At the r²SCAN level, orthorhombic WAlO4 (space group Cmmm) shows a unit cell dimension a of 6.333 angstrom, a lattice parameter b of 6.635 angstrom, a c-axis length of 2.827 angstrom, a volumetric mass density of 7.682 g/cc, a mean nearest-neighbour distance of 1.896 angstrom and a min. Al–1NN distance of 1.894 angstrom. As measured, WAlO4 (C2/m) has a density of 7.69 g/cm³ (single crystal).
According to PET-OMat-S (machine-learned potential), rock-salt SnTe (space group Fm-3m) (+0.5% uniaxial strain along [111]) has an energy relative to the unstrained structure of 0.080 meV/atom and a uniaxial stress (tension positive) of 0.155 GPa.
At the HSE06 level, orthorhombic BaFePdP2 (space group F222) shows a calculated bandgap of 0.0 eV.
At the PBEsol level, orthorhombic CrSb2 (space group Pnn2) shows a net magnetization of 0.0 Bohr magnetons per atom. In the lab, CrSb2 (I4/mcm) shows a saturation moment per atom of 0.4 μB (saturation moment).
At the HSE06 level, rhombohedral K2TaNbO6 (space group R3m) shows a calculated bandgap of 3.7 eV. Experimentally, KTa0.5Nb0.5O3 (alloy) has a band gap of 3.6 eV.
At the HSE06 level, Co4NiCu (space group P-6) (remark: doubtful: it includes the strain energy of another functional's geometry) shows a formation energy of 0.1 eV per atom.
At the r2SCAN-L level, Fe5CoNi2 (space group I4/mmm) (+2% biaxial strain in the (001) plane) shows a net magnetization of 2.0 Bohr magnetons per atom.
According to LDA, hexagonal WRe2S4Se2 (space group P-6m2) (remark: doubtful: it includes the strain energy of another functional's geometry) has a formation energy of -0.5 eV per atom.
According to PBEsol+U, cubic Ba2UPbO6 (space group Fm-3m) has an electron effective mass of 0.91 m_0.
At the PBEsol level, monoclinic La2TaNbO8 (space group C2) shows a formation energy of -3.3 eV per atom.
According to r²SCAN, hexagonal Mn2SbN (space group P-6m2) (remark: not the ground state) has a net magnetization of 2.0 Bohr magnetons per atom.
At the PBEsol+DMFT level, L12 PtCo3 shows a largest paramagnetic-state d-shell local moment at long times of 0.903 μ_B, a largest unscreened (instantaneous) d-shell local moment of 1.670 μ_B and an effective mass enhancement of 2.357.
At the MS0 level, trigonal ZnSbAs (space group P3m1) shows a N(E) within ~0.2 eV of E_F of 0.371 states/eV per atom.
At the PBEsol level, rhombohedral Pb4SnSe3Te2 (space group R3m) (+1.5% biaxial strain in the (11-20) plane, other dimensions held) shows an energy relative to the unstrained structure of 4.662 meV/atom and a mean in-plane normal stress in the tension-positive convention of 1.637 GPa.
According to PBEsol, cubic Ba4AsS3 (space group Pm-3m) (remark: without LO-TO splitting) has a highest optical phonon frequency at Γ of 167 cm-1.
At the BEEF-vdW level, monoclinic La2Ir5PtCd (space group Cm) (at 10 GPa) shows a mean atomic volume of 19 Å³ per atom.
According to SevenNet-0 (machine-learned potential), hexagonal K2NaP (space group P63/mmc) has a mean atomic volume of 31 Å³ per atom.
According to r²SCAN, monoclinic PtCo2CuRuAl5 (space group Cm) (+1.5% uniaxial strain along [010]) has a mean atomic volume of 14 Å³ per atom.
At the SevenNet-0 (machine-learned potential) level, tetragonal MoAu8 (space group I4/mmm) shows a lowest ω_opt(Γ) (< 0 if imaginary) of 29.90 cm-1.
According to PBEsol, trigonal K2PuCl6 (space group P-3m1) has a mean atomic volume of 29 Å³ per atom. Measurements on K2PuCl6 (C2/m) find a volume of 31.14 Å³/atom (diffraction).
According to EAM (force field), TiFe3Al2 (space group P4/mmm) has an elastic tensor component C44 of 65.11 GPa, a Hill-averaged Poisson ratio of 0.320, a polycrystalline longitudinal sound velocity of 4.976 km/s, an aggregate shear-wave velocity V_S of 2.562 km/s and a Debye temperature from elastic constants of 356.6 K.
At the SevenNet-l3i5 (machine-learned potential) level, tetragonal CaYSe2 (space group P4/mmm) shows a lowest ω_opt(Γ) (< 0 if imaginary) of 65.59 cm-1.
According to HSE06, RhAgCu6 (space group Pmm2) has a calculated bandgap of 0.0 eV.
According to WC, CsRbCd2Bi2 (space group P4mm) has a N(E) within ~0.2 eV of E_F of 0.127 states/eV per atom.
At the TASK level, trigonal Cs2AgCoCl6 (space group P-3m1) shows a calculated bandgap of 1.2 eV.
At the PBEsol level, orthorhombic IrSi (space group Pmmn) (on the lattice of NiSi) shows a N(E) within ~0.2 eV of E_F of 0.721 states/eV per atom and an average Fermi velocity of 3.582 10⁵ m/s.
At the LDA level, bcc V (+2% biaxial strain in the (111) plane) shows a N(E) within ~0.2 eV of E_F of 1.717 states/eV per atom, an average Fermi velocity of 4.063 10⁵ m/s, an energy relative to the unstrained structure of -2.299 meV/atom and a mean in-plane normal stress in the tension-positive convention of -1.067 GPa.
At the HSE06+D3 level, monoclinic SbSe2 (space group C2/m) (-1% biaxial strain in the (001) plane) shows a mean atomic volume of 27 Å³ per atom.
At the rev-vdW-DF2 level, rhombohedral RuCl2F6 (space group R-3) shows a formation energy of -1.3 eV per atom.
According to BEEF-vdW, trigonal CsYMnCl6 (space group P-31m) has a maximum local spin moment of 4.486 μ_B.
According to r2SCAN+rVV10, rhombohedral PtAl (space group R-3m) has a volumetric mass density of 10.94 g/cc, a mean nearest-neighbour distance of 2.455 angstrom, a unit cell dimension a of 4.109 angstrom, a c-axis length of 13.83 angstrom and a mean Al-site bond distance (CN = 7) of 2.662 angstrom. When PtAl (P213) is measured, the density is 12.8 g/cm³ (X-ray).
At the rVV10 level, monoclinic C6H10S2 (space group P21/c) (-1.5% biaxial strain in the (001) plane) (remark: doubtful) shows an electron effective mass of 0.75 m_0.